crystal	symmetry	case	measured	theory	remark	E$_f$ [eV/atom]
InGaAs2	Cm	-	-	MACE-MPA-0 (machine-learned potential)	-	-0.28
fct CoPt	-	-	-	DFT (PBE)	-	-0.09
InNaO$_2$	R$\bar{3}$m	-	-	DFT-LDA	-	-1.71
NiRuSi$_3$	I4mm	-	-	PET-OMat-S (machine-learned potential)	-	-0.23
ordered PbZr$_{0.5}$Hf$_{0.5}$O$_3$	P4mm	-	-	MACE-MPA-0 (machine-learned potential)	-	-2.65
L12 LaSn3	Pm-3m	-	formation enthalpy = -243 kJ/mol (give or take 0.021, by direct calorimetry)	DFT (PBEsol)	-	-0.65
TiGeCSi	P3m1	-	-	vdW-DF-cx	doubtful: it includes the strain energy of another functional's geometry	-0.01
ordered In$_{0.5}$Ga$_{0.5}$S	P6$_3$mc	-	-	PBE+D3(BJ)	-	-0.63
Ga$_2$Se$_5$Zn$_2$	P$\bar{3}$m1	-	-	MACE-MPA-0 (machine-learned potential)	doubtful: it includes the strain energy of another functional's geometry	-0.43
ordered Hf$_{0.5}$Zr$_{0.5}$O$_2$	R$\bar{3}$m	-	-	LAK	doubtful: it includes the strain energy of another functional's geometry	-3.79
P$_4$Si$_2$Sr$_3$	C2/c	-	-	DFT-LDA	doubtful: it includes the strain energy of another functional's geometry	-0.91
KSrZrNbO6	P4/nmm	-	-	MACE-MPA-0 (machine-learned potential)	-	-2.97
ordered Cd$_{0.25}$Zn$_{0.75}$O	Cm	-	-	PW91	-	-1.37
HgNaSc$_2$Te$_4$	P4/mmm	-	-	PET-OMAD-S (machine-learned potential)	-	-0.82
AlAs$_3$Ga$_5$P$_3$	Pmm2	-	-	DFT (PBE)	doubtful: it includes the strain energy of another functional's geometry	-0.41
Bi$_2$Rb$_3$	C2/c	-	-	PET-OMAD-S (machine-learned potential)	-	-0.32
WMoIr3Al7	P312	-	-	MACE-MPA-0 (machine-learned potential)	-	-0.39
C$_3$Ge$_4$Si	P3m1	-	-	PET-OMAD-S (machine-learned potential)	-	0.37
ordered In$_{0.75}$Ga$_{0.25}$Sb$_{0.5}$As$_{0.5}$	P$\bar{4}$m2	-	-	r2SCAN meta-GGA	-	-0.28
Ga$_6$Se$_7$	P2$_1$/m	-	-	PET-OMAD-S (machine-learned potential)	doubtful: it relaxed to a cell whose proportions differ from the given one's by over 8%	-0.42
Ba2LaCu2TlO7	Pmm2	-	-	WC	doubtful: it includes the strain energy of another functional's geometry	-1.87
CGeSn$_2$	P3m1	-	-	r2SCAN meta-GGA	doubtful: it includes the strain energy of another functional's geometry	0.60
GeHfN$_4$Si	Pm	-	-	DFT (PBE)	doubtful: it includes the strain energy of another functional's geometry	-0.63
HfGe3O8	Amm2	-	-	SevenNet-l3i5 (machine-learned potential)	-	-1.90
GeSi$_{11}$	Cm	-	-	r2SCAN meta-GGA	-	0.02
InO$_4$TlV	P$\bar{3}$m1	-	-	PBE+U	-	-1.70
GaAlO3	Cm	-	-	WC	doubtful: it includes the strain energy of another functional's geometry	-2.44
NbO$_6$SnSr$_2$	P4/m	-	-	DFT (PBEsol)	-	-2.61
InS	P63/mmc	started as P63/mmc	InS (Pnnm): formation enthalpy = -138.1 kJ/mol (298.15 K)	PBE+D3(BJ)	-	-0.61
GeBiSb3Se7	P3m1	-	-	rev-vdW-DF2	-	-0.29
Gd$_2$Mg$_2$Sb$_6$Sr$_3$	Pbam	-	-	PBE+U	-	-0.82
Mg$_3$S$_2$Se	I$\bar{4}$m2	-	-	DFT (PBEsol)	-	-1.34